Calculated properties

formula, symmetry, system, theory, remark, result, measured
monoclinic LaNbO8ScTa, "Cm, #8", 2:2 superlattice, SevenNet-l3i5 (machine-learned potential), -, E_f -3.05 eV atom⁻¹, -
trigonal AsIn6PSb4, "P3m1, #156", 2:2 superlattice, WC, -, volume 32.5 Å³/atom, -
2H-CuGaO2, P63/mmc, -, HSE06 hybrid DFT, -, calculated band gap 2.22 eV, CuGaO2 (delafossite): optical gap 3.6 eV (direct absorption edge)
hexagonal Co2MoRu4W, "P-6m2, #187", 1:1 superlattice, r2SCAN meta-GGA, -, DOS near EF (about ±0.4 eV) 0.986 states/eV per atom; spin polarization around the Fermi energy -21.00 %; max. atomic spin moment ms 2.004 Bohr magnetons, -
tetragonal CaH4Sr, "P4/nmm, #129", 2:2 superlattice, PBE+D3(BJ), -, harmonic mean of the directional hole effective masses 0.298 m0; arithmetic mean of the Voigt and Reuss shear moduli 28.56 GPa; Hill-averaged Young's modulus 69.68 GPa; Poisson's ratio (Voigt–Reuss–Hill average) 0.220; isotropic aggregate VP 5.628 km s⁻¹; transverse acoustic velocity vT in polycrystalline form 3.373 km s⁻¹, -
half-Heusler GeNiTi, -, -, DFT (PBEsol), -, E_f -0.74 eV atom⁻¹, -
NiPtSe2, -, two-dimensional crystal, optB88-vdW, doubtful, work function Φ 5.13 eV, -
MoSe2, -, "two-dimensional crystal, bilayer, 0° twist, Se atop Mo", DFT-LDA, -, bilayer binding energy 0.235 J m⁻², -
monoclinic CrMoNi6, "P2_1/m, #11", 2:2 superlattice, DFT (PBE), not the ground state, E_f -0.05 eV atom⁻¹, -
β-NiS, -, -, PET-OMat-S (machine-learned potential), -, E_f -0.35 eV atom⁻¹, "formation enthalpy -82 kJ/mol, or -0.425 eV/atom (millerite, 298.15 K)"
triclinic Ge2PdPt3Si2, "P1, #1", 2:2 superlattice, PET-OMat-S (machine-learned potential), -, arithmetic mean of the Voigt and Reuss shear moduli 50.81 GPa; Hill-averaged Young's modulus 136.6 GPa, -
monoclinic HfNbS8TaZr, "P2/m, #10", 1:1 superlattice, PBE+D3(BJ), -, calculated band gap 0.00 eV, -
wurtzite InSb, -, -, DFT (PBEsol), -, E_f -0.08 eV atom⁻¹, "InSb (cubic, F-43m): formation enthalpy -30.5 kJ/mol (298 K)"
tetragonal Hf2N, "P4_2/mnm, #136", -, DFT (PBE), -, DOS near EF (about ±0.4 eV) 0.408 states/eV per atom, -
LaYBr3Cl3, P3, 2 + 2 superlattice, MACE-MPA-0 (machine-learned potential), -, arithmetic mean of the Voigt and Reuss shear moduli 8.32 GPa; Hill-averaged Young's modulus 21.74 GPa, -
Sb2Se2Te, -, "two-dimensional crystal, 2L, parallel orientation, Se eclipsing Se", PBE+D3(BJ), -, cell length a 4.094 Å; mean nearest-neighbour distance 2.908 Å; height difference Δz between the highest and lowest atoms 16.57 Å; distance between the centres of the two layers 9.611 Å, -
TaNbAsP, Pmm2, 1 + 1 superlattice, PET-OMat-S (machine-learned potential), -, arithmetic mean of the Voigt and Reuss shear moduli 100.2 GPa; Hill-averaged Young's modulus 253.8 GPa, -
orthorhombic AsMn2P, "Pmc2_1, #26", 1:1 superlattice, DFT (PBEsol), -, total magnetic moment per atom 0.74 μB/atom, -
orthorhombic GeSiTi2Zr2, "Amm2, #38", 1:1 superlattice, LDA (VWN), -, DOS near EF (about ±0.4 eV) 1.126 states/eV per atom, -
CuI, -, two-dimensional crystal, HSE03, -, ionization potential (IP) 5.42 eV, -
orthorhombic HfNbSi8TiV, "Amm2, #38", 2:2 superlattice, DFT (PBEsol), -, volume 14.3 Å³/atom, -
rhombohedral CdPb3S2Se2, "R3m, #160", 2:2 superlattice, LDA (VWN), -, average electron effective mass 0.14 m0, -
rhombohedral Ba2BrCuO2, "R-3m, #166", -, MS2, doubtful, harmonic mean of the directional hole effective masses 4.533 m0, -
CsSnBrI2 perovskite, P4/mmm, -, DFT (PBEsol), -, compression modulus 19 GPa, -
WS2, -, sheet, HSEsol, -, calculated lowest direct bandgap 2.427 eV, -
TiNbSiGe, Pmm2, -, DFT-LDA, -, calculated band gap 0.00 eV, -
rock-salt SSr, "Fm-3m, #225", -, DFT (PBE), -, volume 27.8 Å³/atom, volume 27.27 Å³/atom (diffraction)
monoclinic CdMg3Se4, "Cm, #8", -, TPSS, -, average electron effective mass 0.18 m0, -
Bi2MnTe4, -, two-dimensional crystal, DFT (PBE), -, total magnetic moment per atom 0.71 μB/atom, -
delta2-MoN, -, -, PW91, -, calculated band gap 0.00 eV, "MoN (hexagonal, ordered, P63mc): band gap 0 eV (a metal, no gap)"
TaWCN, Pmm2, -, PET-OMAD-S (machine-learned potential), -, E_f -0.75 eV atom⁻¹, -
InBN2, P3m1, -, PW91, -, harmonic mean of the directional hole effective masses 0.330 m0; highest Gamma-point phonon wavenumber of the calculated cell 1120 cm^-1, -